DFT results

Calculations on TaHfC2(100) surface [P4/nmm, no. 129] (9.6 Å film) with r²SCAN yield an average nearest-neighbor distance of 2.173 angstrom, a film thickness measured between the outermost atomic centers of 8.050 angstrom and a minimum distance between any two atoms of 2.101 angstrom. With HSE, we obtain for the (111) surface of Cu2P [Fm-3m] (9.4 Å film) a N(E) within ~0.2 eV of EF of 0.407 states/eV per atom. With r2SCAN+D3(BJ), we obtain for LaHCl2 [R3m, no. 160] (remark: doubtful) an orientationally averaged effective hole mass (harmonic average) of 2.036 m_0. With EV93, we obtain for potassium metatantalate [Amm2, no. 38] a calculated Eg of 2.46 eV. Experiment gives KTaO3 (Pm-3m) a band gap of 3.5 eV (powder, diffuse reflectance). Calculations on a neutral S vacancy (site 4 of 6) in Cd5ZnS6 [Pm] (24-atom cell, from the pure elements) with r²SCAN yield a defect formation enthalpy ΔHf of 3.18 eV. With DFT-LDA, we obtain for ordered Ta0.25Nb0.75S2 [Immm, no. 71] (remark: doubtful: it includes the strain energy of another functional's geometry) a heat of formation of -1.03 eV per atom. Calculations on a neutral potassium-site vacancy in YKGeS4 [P21, no. 4] (28-atom cell, from the pure elements) with DFT-LDA (remark: doubtful: it includes the strain energy of another functional's geometry) yield a defect formation enthalpy ΔHf of 4.19 eV. With HSE, we obtain for an oxygen dopant on a boron site in aluminium diboride [P6/mmm, no. 191] (2.08% O) a N(E) within ~0.4 eV of EF of 0.099 states/eV per atom. With PET-MAD-S 1.6 (machine-learned potential), we obtain for Sn4Pb2S4TeSe [Cm, no. 8] an average volume per atom of 29.4 Å³ per atom. Calculations on CuKFCl2(100) surface [I4/mcm, no. 140] (3.5 Å film) with r²SCAN yield an average nearest-neighbor distance of 2.258 angstrom, a film thickness measured between the outermost atomic centers of 2.742 angstrom and a minimum distance between any two atoms of 1.940 angstrom. Calculations on Au2V3(110) surface [I4/mmm, no. 139] (4.3 Å film) with PET-MAD-S 1.6 (machine-learned potential) yield an E_surf of 1.72 J m-2. With EV93, we obtain for a (10-10)-oriented slab of W6Ta (about 10 Å thick ({541} on the underlying cubic axes), with Nb for the outermost W) a WF of 3.72 eV. With PBEsol+D3(BJ), we obtain for Ga2SiS(110) surface [I-42d, no. 122] (9.8 Å film) an E_vac − E_CBM of 4.31 eV. Calculations on a vanadium dopant on a zinc site in monoclinic zinc molybdenum oxide (1 in 4) with BEEF-vdW yield a total magnetic moment per cell of 3 μ_B and a largest local magnetic moment (spin contribution) of 2.017 μ_B. With DFT-LDA, we obtain for the (10-11) surface of Rh2AgSn4 [R-3m] (10.9 Å film) a calculated Eg of 0.00 eV. Calculations on ZnAgAu6Ba2(010) surface [C2/m, no. 12] (6.9 Å film) with DFT-LDA yield a WF of 4.06 eV. With HLE17, we obtain for the (11-20) surface of Al2B2P3Sb [R3m] (9.1 Å film) a VBM depth below vacuum of 6.17 eV. With SevenNet-l3i5 (machine-learned potential), we obtain for Ni2CoMo2Si4 [P-3m1, no. 164] (remark: without LO-TO splitting) a highest optical phonon frequency at Γ of 438 cm-1. Calculations on the (001) surface of monoclinic wolframite-type CuWO4 [P2/c] (5.0 Å film) with HSE (remark: not the ground state) yield an E_surf of 0.55 J m-2. With MS-B86bl, we obtain for Sc2Ni2GaSi [C2/m] (remark: doubtful: it includes the strain energy of another functional's geometry) a mixing energy relative to ScNiGa and ScNiSi in the Imma structure of 9.907 meV/atom. With GGA-PBEsol, we obtain for Co2GaAl [Fm-3m] a N(E) within ~0.2 eV of EF of 0.586 states/eV per atom and an average electron speed at the Fermi level of 2.815 10⁵ m/s. With DFT-LDA, we obtain for a neutral copper-site vacancy in Cu4PdMn [F-43m, no. 216] (24-atom cell) a N(E) within ~0.4 eV of EF of 0.492 states/eV per atom, a degree of spin polarisation around EF of -24.09 %, a total magnetic moment per cell of 16.23 μ_B and a largest local magnetic moment (spin contribution) of 3.722 μ_B. With r²SCAN, we obtain for a neutral Au vacancy (site 1 of 7) in Pd3Au13 [Amm2] (32-atom cell) a N(E) within ~0.4 eV of EF of 0.300 states/eV per atom. With PET-OMat-S (machine-learned potential), we obtain for GaCs6BAs4 [C2, no. 5] (remark: doubtful: it relaxed to a cell whose proportions differ from the given one's by over 8%) an average volume per atom of 44.4 Å³ per atom. Calculations on a copper dopant on a nickel site in Ni3Ta [Pm-3n, no. 223] (1 in 24) with r²SCAN yield a N(E) within ~0.4 eV of EF of 0.797 states/eV per atom. Calculations on ScAlO3 [P21/m] with GGA-PBEsol yield an average electron effective mass of 2.75 m_0. With GGA-PBEsol, we obtain for a neutral palladium-site vacancy (site 2 of 3) in Pd3Y4Ge [Pmm2, no. 25] (32-atom cell, from the pure elements) a defect formation enthalpy ΔHf of 2.08 eV. With BLYP+SOC, we obtain for the (010) surface of CsNa2H3 [Immm] (9.5 Å film) (remark: doubtful: it includes the strain energy of another functional's geometry) an E_surf of 0.14 J m-2. With HISS, we obtain for the (110) surface of Ru3Ir2NiAl2 [P4/mmm] (9.6 Å film) a N(E) within ~0.2 eV of EF of 0.634 states/eV per atom. With r2SCAN+D3(BJ), we obtain for a 2D form of vanadium(IV) selenide [P-6m2, no. 187] (4 layers) a largest local magnetic moment (spin contribution) of 1.109 μ_B. With MS-B86bl, we obtain for the (100) surface of RbAgO2 [C2/c] (16.3 Å film) a calculated Eg of 1.05 eV. With MS0, we obtain for a neutral ruthenium-site vacancy in RuV3 [Fm-3m, no. 225] (32-atom cell) a N(E) within ~0.4 eV of EF of 0.890 states/eV per atom.